According to SevenNet-0 (machine-learned potential), Hf3CaBa2O9 [P-3m1] has a cell volume per atom of 14.5 Å³ per atom.
At the SevenNet-l3i5 (machine-learned potential) level, TaAsO [C2/m] shows a Hill-averaged shear modulus GH of 19.79 GPa and a modulus of elasticity (Hill average) of 54.90 GPa.
According to LDA, Cd3SnSe2Te2 [Pm] (keeping the SnGe3Se2Te2 lattice) has a near-Fermi-level density of states (DOS, window half-width ≈ 0.2 eV) of 0.246 states/eV per atom.
At the GW (G0W0@PBE) level, Al3As2Sb [P3m1] (ε = +1.5% along [0001], all other strain components zero) shows a computed direct band gap of 1.185 eV.
At the AM05 level, CdPbSSe [Pmm2] (keeping the PbMgSSe lattice) shows a near-Fermi-level density of states (DOS, window half-width ≈ 0.2 eV) of 0.065 states/eV per atom.
At the PET-OMAD-S (machine-learned potential) level, Zn3Hg3Be2S8 [P3m1] shows a bulk modulus B of 69 GPa.
At the PBEsol level, δ-Ni2Si (+0.5% strain applied along the [001] axis) shows a cell volume per atom of 10.6 Å³ per atom. In experiments on unstrained Ni2Si (Pnma), the volume is 10.92 Å³/atom (diffraction).
According to HSE06@PBE, Cd3MgSe3Te [P3m1] has a computed band gap Eg of 1.45 eV.
At the revTPSS level, PtNi3 [Cmmm] shows a near-Fermi-level density of states (DOS, window half-width ≈ 0.2 eV) of 1.348 states/eV per atom, a spin polarisation in the vicinity of the Fermi level of -66.87 % and a highest spin magnetic moment among all atomic sites of 0.782 μB.
According to LDA, InAlSn4N2 [P-6m2] has a near-Fermi-level density of states (DOS, window half-width ≈ 0.2 eV) of 0.347 states/eV per atom.
At the MACE-MPA-0+D3(BJ) (machine-learned potential) level, ZrHfSi2O8 [Cmm2] shows a formation energy from the elements of -3.14 eV/atom.
At the MACE-MPA-0 (machine-learned potential) level, KRe2S6 [Fd-3m] (remark: without LO-TO splitting) shows a highest-frequency Γ mode without LO–TO splitting of 362 cm-1.
According to PBE+D3(BJ), SeO2 [Pmc21] has a computed band gap Eg of 3.53 eV.
According to PBEsol, CoRhFe2 [Cmmm] (+0.5% isotropic strain within the (100) plane) has a near-Fermi-level density of states (DOS, window half-width ≈ 0.2 eV) of 0.933 states/eV per atom, a spin polarisation in the vicinity of the Fermi level of -61.98 %, a highest spin magnetic moment among all atomic sites of 2.900 μB, a total energy per atom referenced to zero strain of 0.367 meV atom⁻¹ and an average in-plane stress (tensile positive) of 1.228 GPa.
According to MACE-MPA-0 (machine-learned potential), diamond cubic Si [Fd-3m] has a Hill-averaged shear modulus GH of 49.18 GPa, a modulus of elasticity (Hill average) of 124.0 GPa, an elastic stiffness c11 of 127.3 GPa, an elastic stiffness c12 of 65.87 GPa, an elastic stiffness c44 of 67.39 GPa and an isotropic Poisson ratio (VRH) of 0.261. In the lab, it shows a shear modulus of 67 GPa (polycrystal, 298 K), a Young's modulus of 163 GPa (single crystal, listed for {111} crack plane), a C11 of 165.7 GPa (single crystal, 293 K, ultrasonic), a C12 of 64 GPa (single crystal, 300 K), a C44 of 79.2 GPa (diamond, single crystal) and a Poisson's ratio of 0.27 (single crystal, in (100) plane).
According to PBE, orthorhombic PtSi (+3% strain applied along the [100] axis) has a cell volume per atom of 15.5 Å³ per atom. Experiment gives unstrained PtSi (Pnma) a volume of 14.79 Å³/atom (diffraction).
According to r²SCAN, AgSbS2 [R3m] has a density of 4.742 g/cm3, an average nearest-neighbor distance of 2.524 Å, an a-axis length of 4.551 Å, a lattice parameter c of 17.21 Å and an average distance from the Ag site to its 4 nearest neighbors of 2.653 Å. In experiments on AgSbS2 (miargyrite, C2/c), the density is 5.25 g/cm³.
According to LDA, WHfO4 [P2_1/c] (+0.5% strain applied along the [010] axis) has a near-Fermi-level density of states (DOS, window half-width ≈ 0.4 eV) of 0.554 states/eV per atom, a total energy per atom referenced to zero strain of 0.074 meV atom⁻¹ and an axial stress under uniaxial loading (tensile positive) of 0.532 GPa.
According to LDA, ordered Mg0.5Cd0.5S [R-3m] has a computed band gap Eg of 1.21 eV.
At the PBE level, a 2D sheet of ordered W0.5Mo0.5Se2 shows an E_vac − E_CBM of 3.66 eV.
At the PBEsol level, NiPt2CoSi2 [R3m] (at p = 3 GPa) shows a near-Fermi-level density of states (DOS, window half-width ≈ 0.2 eV) of 0.653 states/eV per atom.
At the revTPSS level, Ca2Br3Cl [Pm] (+1.2% uniaxial strain along [001]) (remark: doubtful) shows a mh* (harmonic average over directions) of 1.637 m_0.
At the PET-OMAD-S (machine-learned potential) level, Co3Ta [R-3m] (under biaxial strain of +2.4% in the (0001) plane, other dimensions fixed) shows a total energy per atom referenced to zero strain of 22.19 meV atom⁻¹ and an average in-plane stress (tensile positive) of 12.20 GPa.
At the PET-MAD-S 1.6 (machine-learned potential) level, SnPb6S7 [R-3m] (at p = 3 GPa) shows a cell volume per atom of 25.2 Å³ per atom.